Simulation summary

Task: estimate the GFN1-xTB (tight binding) result for Co2PtNiSi4 [Pm] (remark: doubtful: it relaxed to a cell whose proportions differ from the given one's by over 8%).
Answer: lowest optical phonon at the zone centre (negative if imaginary) 89.27 cm⁻¹

Task: estimate the MACE-MPA-0 (machine-learned potential) result for anti-K2NiF4-type Ca4As2O (uniaxial strain ∥ [001]: +2%).
Answer: energy relative to the unstrained cell 2.388 meV/atom and uniaxial stress, positive in tension 1.620 GPa

Q: What does PBE+D3(BJ) give for Bi2InSbTe6 [R3m] ((0001) biaxial strain, ε = +1.2%)?
A: The strain normal to the (0001) plane is -1.430 %.

Q: What does PBEsol give for Fe2CoNi [P4/mmm] (+1% strain along [001], no Poisson relaxation)?
A: The net magnetic moment is 1.94 μB/atom.

Q: What does PBE give for ordered ZnS0.5Se0.25Te0.25 [P3m1]?
A: The volume is 23.2 Å³/atom.

Task: estimate the mBJ result for CdMgSSe [Pmm2].
Answer: mean electron effective mass 0.27 m_e

Task: estimate the PBE result for CoPt2Ni [Cm].
Answer: net magnetic moment 0.81 μB/atom

Q: What does PBEsol give for Pd2Ni5 [C2/m] (ferromagnetic configuration)?
A: The density of states within about 0.2 eV of the Fermi level is 1.635 states/eV per atom, the spin polarisation near the Fermi level is -79.72 % and the largest spin moment on one atom is 0.716 μB.

Q: What does PBE give for InGaO3 [Cm] (+2% strain along [010], no Poisson relaxation)?
A: The theoretical band gap is 1.03 eV.
In experiments on unstrained InGaO3 (β-Ga2O3 type, C2/m), the band gap is 3.3 eV (approximate).

Q: What does r2SCAN give for In2AsP [P-4m2] (-1.2% biaxial strain in the (001) plane) (remark: without LO-TO splitting)?
A: The highest zone-center phonon frequency is 304 cm-1.

Q: What does r2SCAN give for B2 MgY [Pm-3m]?
A: The volume is 27.7 Å³/atom.
When it is measured, the volume is 27.37 Å³/atom (diffraction).

Task: estimate the PBE result for a sheet of AgGaSSe.
Answer: mean distance to the nearest neighbour 2.469 Å, height between the outermost atoms 4.803 Å, lattice constant a 3.804 Å and mean distance from the Ag site to its 4 nearest neighbours 2.525 Å

Q: What does PBEsol give for Zr2PbSiO8 [I-4m2]?
A: The volume is 12.4 Å³/atom.

Task: estimate the PBE result for VNbSe4 [Cmmm].
Answer: density of states within about 0.2 eV of the Fermi level 0.722 states/eV per atom, spin polarisation near the Fermi level 17.79 % and largest spin moment on one atom 0.616 μB

Task: estimate the PBEsol result for Mg2HgSe2S [Cmc21].
Answer: hole mass (harmonic mean over directions) 0.421 m_e

Task: estimate the HSE06@PBE result for WSTe [R3m] (2 GPa).
Answer: theoretical smallest direct gap 2.251 eV

Task: estimate the PBE result for C54 TiGe2 [Fddd].
Answer: density of states within about 0.2 eV of the Fermi level 0.372 states/eV per atom

Q: What does SevenNet-l3i5 (machine-learned potential) give for Li2O3 [C2/m]?
A: The formation energy is -0.96 eV/atom.

Q: What does SevenNet-l3i5 (machine-learned potential) give for K2LiOs2O6 [R-3]?
A: The formation energy is -1.26 eV/atom.

Task: estimate the PBE result for Ti2SeS [Imm2] (+1.5% biaxial strain in the (100) plane).
Answer: lattice constant a 3.310 Å, lattice constant b 6.726 Å, lattice constant c 5.884 Å, density 5.243 g/cm³, mean distance to the nearest neighbour 2.542 Å and shortest distance from Ti to its first shell of neighbours 2.534 Å

Task: estimate the PBE result for PbGe5Si10 [P1].
Answer: hole mass (harmonic mean over directions) 0.168 m_e

Q: What does RPBE give for TiGe [P63/mmc]?
A: The volume is 22.2 Å³/atom.

Q: What does HSE06@PBE give for InBr [Cmcm] (lattice fixed to that of InI)?
A: The theoretical band gap is 2.24 eV.
As measured, unstrained InBr (Cmcm) has a band gap of 2.13 eV (single crystal, 2 K, wavelength-modulated absorption).

Task: estimate the SCAN result for gamma-Ge3N4 [Fd-3m].
Answer: theoretical smallest direct gap 2.577 eV